{"formula": "TaMoSe4", "case": "sheet, +3% uniaxial strain in its plane, at right angles to a shortest lattice vector, other dimensions held", "xc": "PBE", "remark": "without LO-TO splitting", "maximum zone-center phonon frequency (no LO-TO splitting) [cm⁻¹]": 292}
{"formula": "SC16 gallium arsenide", "xc": "PBEsol", "remark": "doubtful", "lowest optical phonon frequency at Γ (imaginary shown as negative) [cm⁻¹]": 58.47}
{"formula": "tetragonal Al3P2As", "sg": "I-4m2, no. 119", "xc": "r2SCAN", "remark": "doubtful", "electron band mass [m₀]": 0.33}
{"formula": "tetragonal Sr2HfZrO6", "sg": "P4/mmm, no. 123", "case": "at p = 8 GPa", "xc": "PBEsol", "calculated E_gap [eV]": 3.50}
{"formula": "benitoite (BaTiSi3O9)", "lab value": "a = 6.643, c = 9.757 Å (benitoite), density = 3.7 g/cm³ (benitoite, specific gravity of natural mineral)", "xc": "PBE", "lattice parameter along the a axis [Å]": 6.723, "length of lattice vector c [Å]": 9.898, "ρ [g/cm³]": 3.544, "mean nearest-neighbour distance [Å]": 1.740}
{"formula": "In2Ag3Sn2", "sg": "C2/m", "xc": "LDA", "E_f [eV atom⁻¹]": 0.05}
{"formula": "tetragonal Pb2HfTiO6", "sg": "P4/mmm, no. 123", "case": "Pmmm initial structure", "xc": "PBE", "calculated Eg^dir [eV]": 1.708}
{"formula": "Al4PAs3", "sg": "Pmm2", "case": "on the lattice of Ga4PAs3", "xc": "PET-MAD-S 1.6 (machine-learned potential)", "G_VRH [GPa]": 41.86, "Hill-averaged Young's modulus [GPa]": 105.3, "Hill-averaged Poisson ratio": 0.257, "polycrystalline longitudinal sound velocity [km s⁻¹]": 6.133, "aggregate shear-wave velocity VS [km s⁻¹]": 3.505, "θD from elastic constants [K]": 412.9}
{"formula": "rhombohedral Ga5ScN6", "sg": "R3, no. 146", "xc": "MACE-MPA-0+D3(BJ) (machine-learned potential)", "bulk modulus [GPa]": 162}
{"formula": "GeSi7C7Sn", "sg": "P3m1", "xc": "GFN1-xTB (tight binding)", "elastic stiffness constant C44 [GPa]": 65.97, "Hill-averaged Poisson ratio": 0.271, "HV (empirical estimate) [GPa]": 14.11, "polycrystalline longitudinal sound velocity [km s⁻¹]": 8.746, "aggregate shear-wave velocity VS [km s⁻¹]": 4.904, "θD from elastic constants [K]": 698.1}
{"formula": "monoclinic HfZr3C4", "sg": "C2/m, no. 12", "xc": "r2SCAN", "density of electronic states g(E) within roughly 0.2 eV on either side of the Fermi level [states/eV per atom]": 0.127}
{"formula": "orthorhombic cesium peroxide (CsO)", "sg": "Immm, no. 71", "case": "at p = 1 GPa", "lab value": "CsO (Immm) at ambient pressure: volume = 26.11 Å³/atom (diffraction)", "xc": "PET-MAD-S 1.6 (machine-learned potential)", "mean atomic volume [Å3/atom]": 25.3}
{"formula": "cuprite (cuprous oxide)", "lab value": "band gap = 2.0 eV (cuprite)", "xc": "PBEsol", "calculated Eg^dir [eV]": 0.550}
{"formula": "tetragonal HfTiSnSiO8", "sg": "I-4m2, no. 119", "case": "at p = 4 GPa", "xc": "HSE06", "calculated Eg^dir [eV]": 4.570}
{"formula": "monoclinic Pt3PdGe2Si2", "sg": "Pm, no. 6", "xc": "PET-MAD-S 1.6 (machine-learned potential)", "remark": "without LO-TO splitting", "maximum zone-center phonon frequency (no LO-TO splitting) [cm⁻¹]": 355}
{"formula": "monoclinic Mg2PbGeO4", "sg": "Cm, no. 8", "xc": "r2SCAN", "remark": "doubtful: it includes the strain energy of another functional's geometry", "E_f [eV atom⁻¹]": -1.96}
{"formula": "tetragonal Co2Pd3Si10", "sg": "I4/mmm, no. 139", "xc": "r2SCAN", "density of electronic states g(E) within roughly 0.4 eV on either side of the Fermi level [states/eV per atom]": 0.243}
{"formula": "rhombohedral CuSnF6", "sg": "R-3, no. 148", "case": "uniaxial strain ∥ [0001]: +2%, transverse dimensions constant", "xc": "PBEsol", "density of electronic states g(E) within roughly 0.2 eV on either side of the Fermi level [states/eV per atom]": 0.493, "near-EF spin polarization [%]": -100, "highest spin moment of any atom [Bohr magnetons]": 0.769, "E_strain [meV atom⁻¹]": 0.507, "stress along the uniaxial loading direction (positive for tension) [GPa]": 1.547}
{"formula": "trigonal In4Ga2PAs5", "sg": "P3m1, no. 156", "case": "at p = 1.5 GPa", "xc": "r2SCAN", "calculated E_gap [eV]": 0.33}
{"formula": "tetragonal PbHfO2S", "sg": "P4/mmm, no. 123", "case": "at p = 12 GPa", "xc": "PBE", "calculated Eg^dir [eV]": 1.369}
{"formula": "tetragonal NaCa2Ta3O10", "sg": "P4/mmm, no. 123", "xc": "r2SCAN", "remark": "doubtful", "harmonic mean of the directional hole effective masses [m₀]": 2.128}
{"formula": "zinc-blende SnGe", "xc": "PET-OMat-S (machine-learned potential)", "remark": "without LO-TO splitting", "maximum zone-center phonon frequency (no LO-TO splitting) [cm⁻¹]": 221}
{"formula": "orthorhombic GaBN2", "sg": "Pmm2, no. 25", "xc": "PBE0@PBE", "calculated Eg^dir [eV]": 4.109}
{"formula": "orthorhombic Pt3Pd5", "sg": "Cmm2, no. 35", "case": "biaxial ε∥ = +1%, (001) plane", "xc": "PBEsol", "lattice parameter along the a axis [Å]": 5.549, "lattice parameter b [Å]": 7.848, "length of lattice vector c [Å]": 5.443, "ρ [g/cm³]": 15.65, "mean nearest-neighbour distance [Å]": 2.714, "shortest Pd nearest-neighbour distance [Å]": 2.710}
{"formula": "tetragonal lanthanum dicarbide", "lab value": "volume = 16.95 Å³/atom (diffraction)", "xc": "PBEsol", "mean atomic volume [Å3/atom]": 16.5}
{"formula": "rock-salt lanthanum antimonide", "case": "biaxial ε∥ = -2%, (001) plane", "xc": "PBE", "remark": "without LO-TO splitting", "maximum zone-center phonon frequency (no LO-TO splitting) [cm⁻¹]": 135}
{"formula": "In3AlGa2S3Se3", "sg": "Cm", "xc": "rVV10", "electron band mass [m₀]": 0.11}
{"formula": "tetragonal K2AgFeH6", "sg": "P4/mmm, no. 123", "xc": "PBE", "density of electronic states g(E) within roughly 0.2 eV on either side of the Fermi level [states/eV per atom]": 0.457, "near-EF spin polarization [%]": -79.99, "highest spin moment of any atom [Bohr magnetons]": 2.160}
{"formula": "monoclinic SrV4O7", "sg": "C2/c, no. 15", "xc": "PBE+U", "highest spin moment of any atom [Bohr magnetons]": 1.950}
{"formula": "Cd5MgS5Se", "sg": "P3m1", "case": "at 0.5 GPa", "xc": "r2SCAN", "calculated E_gap [eV]": 1.43}
{"formula": "hexagonal V2SeP", "sg": "P-6m2, no. 187", "xc": "r2SCAN", "density of electronic states g(E) within roughly 0.2 eV on either side of the Fermi level [states/eV per atom]": 0.643, "mean carrier speed at the Fermi energy [10⁵ m/s]": 3.088}
{"formula": "orthorhombic Ga3P2As", "sg": "Imm2, no. 44", "xc": "GFN1-xTB (tight binding)", "G_VRH [GPa]": 35.93, "Hill-averaged Young's modulus [GPa]": 90.99, "Hill-averaged Poisson ratio": 0.266, "HV (empirical estimate) [GPa]": 5.425, "polycrystalline longitudinal sound velocity [km s⁻¹]": 5.197, "aggregate shear-wave velocity VS [km s⁻¹]": 2.933}